When monoclinic Ga₄PAsSb₂ (space group No. 6) (uniaxial strain ε = -1.2% along [100]) is calculated with DFT-PBE, the volume is 25.8 Å³/atom.
We ran PET-OMat-S+D3(BJ) (machine-learned potential) on trigonal Zr₂N₂S (space group No. 164) (-1.2% (11-20) biaxial strain) and found that its lowest optical phonon at the zone centre (negative if imaginary) is 159.8 cm⁻¹.
When Nb2AlC MAX phase (space group P63/mmc) (at 3 GPa) is calculated with DFT-PBE, the density of states within about 0.2 eV of the Fermi level is 0.396 states/eV per atom.
We ran PET-MAD-S 1.6 (machine-learned potential) on monoclinic Cu₂InGaO₄ (space group No. 10) (uniaxial strain ε = -3% along [100]) and found that its energy relative to the unstrained cell is 6.030 meV/atom and its uniaxial stress, positive in tension is -5.260 GPa.
We ran DFT-r2SCAN on fcc zirconium and found that its volume is 23.3 Å³/atom. In the lab, Zr (Im-3m) shows a volume of 23.72 Å³/atom (diffraction).
We ran DFT-PBEsol on orthorhombic manganese dioxide (space group No. 58) (+3% strain along the [001] axis, no transverse cell relaxation) and found that its density of states within about 0.2 eV of the Fermi level is 0.211 states/eV per atom, its largest spin moment on one atom is 2.502 μB, its energy relative to the unstrained cell is 10.52 meV/atom and its uniaxial stress, positive in tension is 12.93 GPa. In experiments on unstrained MnO2 (rutile, P42/mnm), the ordered moment is 2.34 μB (for Mn, neutron scattering).
When orthorhombic hafnium silicate (space group No. 69) is calculated with DFT-r2SCAN, the electron effective mass is 0.76 m_e.
When Al4PbSi (space group R3m) is calculated with DFT-PBE, the density of states within about 0.2 eV of the Fermi level is 0.419 states/eV per atom.
When antifluorite magnesium stannide (space group No. 225) is calculated with DFT-PBEsol, the density is 3.636 g/cm³, the mean distance to the nearest neighbour is 2.917 Å, the lattice constant a is 6.736 Å and the mean distance from the Sn site to its 8 nearest neighbours is 2.917 Å. Experiment gives it a density of 3.53 g/cm³ (298 K) and a = 6.765 Å (antifluorite, 298 K).
When groutite (HMnO₂) (starting space group: Pmc21) is calculated with PBE+U (remark: not the ground state; doubtful: it includes the strain energy of another functional's geometry), the energy relative to the P21/c structure is -0.63 meV/atom.
We ran PBE+D3(BJ) on monoclinic CaCdBr₄ (space group No. 10) (uniaxial strain ε = -3% along [001]) and found that its lowest optical phonon at the zone centre (negative if imaginary) is 49.66 cm⁻¹ and its mean electronic relative permittivity is 3.721.
We ran DFT-PBEsol on trigonal Fe₃Co₁₀Pt (space group No. 156) (-1% (0001) biaxial strain) and found that its density of states within about 0.4 eV of the Fermi level is 1.173 states/eV per atom, its spin polarisation near the Fermi level is -33.42 %, its largest spin moment on one atom is 2.235 μB, its energy relative to the unstrained cell is 3.324 meV/atom and its mean in-plane stress, positive in tension is -4.976 GPa.